Computed values

MACE-MPA-0 (machine-learned potential) run on CuNiAl3 (Cmcm) finished: formation energy per atom = -0.3 eV/atom
HSE06 run on PtAgF6 (R-3), neutral H interstitial, 32-atom cell, from the pure elements (remark: doubtful: it includes the strain energy of another functional's geometry) finished: E_form = -2.7 eV
HISS run on NiBiSe (P213), (001) surface, 12.3 Å film finished: average DOS within approximately ±0.2 eV of the Fermi level = 0.282 states/eV per atom
PET-OMat-S (machine-learned potential) run on Nb4WMo3 (P4/mmm), Mn_Mo (site 1 of 2), 1 in 12 finished: substitution energy E_sub = 0.2 eV
PBEsol run on LaAgOSe (P4/nmm), neutral He interstitial, 32-atom cell, from the pure elements finished: E_form = 1.1 eV
PBEsol run on Au5Cu3 (Cmmm), Ni_Au (site 1 of 3), 1 in 20 finished: average DOS within approximately ±0.4 eV of the Fermi level = 0.328 states/eV per atom
PBEsol run on CsCeCdSe3 (Cmcm), Rb_Cs, 1 in 6 finished: net spin magnetic moment per cell = 6 μB, largest single-site spin moment (m_max) = 0.970 μB
r²SCAN run on Hf2TiAl3 (P63/mmc) finished: average DOS within approximately ±0.4 eV of the Fermi level = 0.829 states/eV per atom
HSE06 run on FeGe (iron germanide) (Pm-3m) finished: calculated Eg = 0.0 eV [measured: FeGe (hexagonal kagome (CoSn type), P6/mmm): band gap = 0 eV (metallic, no gap)]
HISS run on NbNi2Si2 (I4/mmm), (100) surface, 5.4 Å film finished: calculated Eg = 0.0 eV
PBEsol run on Cs2AgCl (Cmcm), (001) surface, 4.9 Å film finished: surface energy per unit area = 0.2 J/m2
r²SCAN run on SrAg2S2 (P-3m1) finished: unit-cell edge length a = 4.283 Å, c-axis lattice parameter = 7.020 Å
r²SCAN+D3(BJ)+SOC run on Pd6Cu2Ge (P-62m) (remark: doubtful: it includes the strain energy of another functional's geometry) finished: formation energy per atom = -0.2 eV/atom
HSE06 run on CdZnS2 (P-4m2), (100) surface, 5.9 Å film finished: surface energy per unit area = 0.5 J/m2
HSE06+D3(BJ) run on SiSe2 (silicon diselenide) (P21/c) finished: formation energy per atom = -0.5 eV/atom [measured: SiSe2 (phase not stated): formation enthalpy = -177.6 kJ/mol, or -0.6136 eV/atom (single crystal, 298.15 K, fluorine combustion calorimetry)]
rev-vdW-DF2 run on In2GaS4 (P21/m) finished: D_calc = 4.767 g/cm3, average nearest-neighbor distance = 2.522 Å, unit-cell edge length a = 6.555 Å, b = 3.755 Å, c-axis lattice parameter = 12.32 Å, conventional unit cell angle β = 100.7 deg